Calculated properties

| formula | space group | case | functional | remark | result | experiment |
|---|---|---|---|---|---|---|
| C6H6In2F2O4 | No. 2 | under an applied pressure of 0.5 GPa | r2SCAN+D3(BJ)-ATM | doubtful | harmonic mean of the directional hole effective masses 3.292 mₑ | - |
| Fe5Pt3 | I-4m2 | at 3 GPa | MACE-MPA-0 (machine-learned potential) | - | atomic volume 13.4 Å3/atom | - |
| Cs3SO4F | I4/mcm | - | SevenNet-0 (machine-learned potential) | - | C44 9.64 GPa; Hill-averaged Poisson ratio 0.317; longitudinal wave velocity of the polycrystalline aggregate 2.868 km/s; S-wave velocity of the polycrystalline material 1.485 km/s; elastic Debye temperature θD 175.7 K | - |
| Sn5Pd4Co | No. 123 | - | MS-B86bl | - | DOS within ~0.2 eV of EF 0.521 states/eV per atom | - |
| BaSiTe3 | C2/m | - | HSE06 hybrid DFT | - | electron effective mass m* 0.70 mₑ | - |
| Cd2Pb3S5 | No. 160 | - | vdW-DF-C09 | doubtful: it includes the strain energy of another functional's geometry | formation energy from the elements -0.68 eV/atom | - |
| Ti2Fe2Rh2SiAl | No. 115 | - | HSE03 | - | atomic volume 12.9 Å3/atom | - |
| C8H6N2S6 | No. 14 | - | r2SCAN+D3(BJ)-ATM | - | harmonic mean of the directional hole effective masses 1.072 mₑ | - |
| C24H22N2O4 | No. 2 | under an applied pressure of 1.5 GPa | DFT-LDA | - | electron effective mass m* 1.50 mₑ | - |
| Zn3Be3SeTe5 | No. 156 | - | DFT (PBEsol) | - | wavenumber of the lowest-lying optical phonon at the Brillouin zone centre (negative if imaginary) 29.06 cm-1 | - |
| GaAu2Mg2 | No. 43 | - | BEEF-vdW | - | atomic volume 19.4 Å3/atom | - |
| B2S2O9 | C2 | at 6 GPa | HSE06+D3 | - | distance from S to its farthest first-shell neighbor 1.498 Å; volumetric change -12.06 % | - |
| Y8C2BiPb3 | Amm2 | -0.8% biaxial strain in the (001) plane | HSE06 hybrid DFT | - | DOS within ~0.4 eV of EF 0.400 states/eV per atom | - |
| Co5W | No. 65 | (001) in-plane biaxial strain of +2.4% | DFT (PBEsol) | - | atomic volume 11.1 Å3/atom | - |
| BaSrHg2Sb2 | P-3m1 | - | PET-MAD-S 1.6 (machine-learned potential) | - | wavenumber of the lowest-lying optical phonon at the Brillouin zone centre (negative if imaginary) 28.05 cm-1 | - |
| SnGa2PtSr | No. 107 | under an applied pressure of 10 GPa | AM05 | - | DOS within ~0.2 eV of EF 0.358 states/eV per atom | - |
| ZrSi5C3Ge3 | P3m1 | - | PET-MAD-S 1.6 (machine-learned potential) | - | formation energy from the elements 0.19 eV/atom | - |
| In2NiCu3Au2 | No. 38 | - | MS-B86bl | - | DOS within ~0.2 eV of EF 0.367 states/eV per atom | - |
| PbSnO3 | P4/mbm | - | LC-ωPBE | - | calculated band gap Eg 8.06 eV | PbSnO3 (Fd-3m): band gap = 2.8 eV (powder, UV-vis diffuse reflectance) |
| YCo2Sb2 | I4/mmm | - | HSE12s | - | calculated band gap Eg 0.00 eV | - |
| Co21Mn2B6 | No. 225 | (001) in-plane biaxial strain of +0.75% | r2SCAN meta-GGA | - | DOS within ~0.4 eV of EF 0.968 states/eV per atom; spin polarization P close to the Fermi level -55.84 %; largest single-site spin moment (m_max) 3.517 Bohr magnetons | - |
| MoV2S6 | No. 2 | - | rVV10 | - | formation energy from the elements -0.90 eV/atom | - |
| YCdAl4 | F-43m | - | r2SCAN meta-GGA | - | atomic volume 19.7 Å3/atom | - |
| hexagonal close-packed Ni | - | - | DFT-LDA | - | net magnetization 0.60 μ_B/atom | Ni (fcc, Fm-3m): saturation moment per atom = 0.61 μB (298 K) |